{"compound": "Cs2I9Pb3Rb", "space_group": "P-3m1", "method": "DFT (PBE)", "E_f [eV/atom]": -1.12}
{"compound": "Lu2CdS4", "space_group": "Fd-3m", "method": "MACE-MPA-0 (machine-learned potential)", "E_f [eV/atom]": -1.69}
{"compound": "CHf2Mo3N3Si", "space_group": "Imm2", "method": "DFT (PBEsol)", "E_f [eV/atom]": -0.69}
{"compound": "Ti2Ta2NbCo5", "space_group": "P4/mmm", "method": "DFT (PBEsol)", "E_f [eV/atom]": -0.24}
{"compound": "Mg3ZnO4", "space_group": "Pm-3m", "method": "SevenNet-l3i5+D3(BJ) (machine-learned potential)", "E_f [eV/atom]": -2.47}
{"compound": "BaLaMn2Sb4", "space_group": "I4mm", "method": "DFT (PBE)", "E_f [eV/atom]": -0.60}
{"compound": "BaO9Sr2Ti3", "space_group": "P-3m1", "method": "DFT (PBEsol)", "E_f [eV/atom]": -3.21}
{"compound": "O6Pb2SnTi", "space_group": "I4mm", "method": "MACE-MPA-0 (machine-learned potential)", "E_f [eV/atom]": -2.01}
{"compound": "Al16Cr2Pt7Sm2", "space_group": "Immm", "method": "DFT (PBE)", "E_f [eV/atom]": -0.72}
{"compound": "Hg3Mg2S4Se", "space_group": "R3m", "method": "DFT (PBE)", "E_f [eV/atom]": -0.62}
{"compound": "AgLiTa2O6", "space_group": "R3", "method": "DFT (PBE)", "E_f [eV/atom]": -2.34}
{"compound": "CaLa2Ti", "space_group": "P-3m1", "method": "DFT (PBE)", "E_f [eV/atom]": 0.29}
{"compound": "4H-CSi", "system": "initially P63mc, polymorph 1", "expt.": "formation enthalpy -66.6 kJ/mol (4H)", "method": "PBE+D3(BJ)", "E_f [eV/atom]": -0.28}
{"compound": "In2SSe", "system": "ultrathin sheet", "method": "r2SCAN meta-GGA", "E_f [eV/atom]": -0.68}
{"compound": "AuIr", "space_group": "Pm-3m", "method": "r2SCAN meta-GGA", "E_f [eV/atom]": 0.64}
{"compound": "B2 BrCs", "expt.": "formation enthalpy -405.8 kJ/mol, or -2.103 eV/atom (298.15 K, evaluated thermochemical data)", "method": "r2SCAN meta-GGA", "E_f [eV/atom]": -2.12}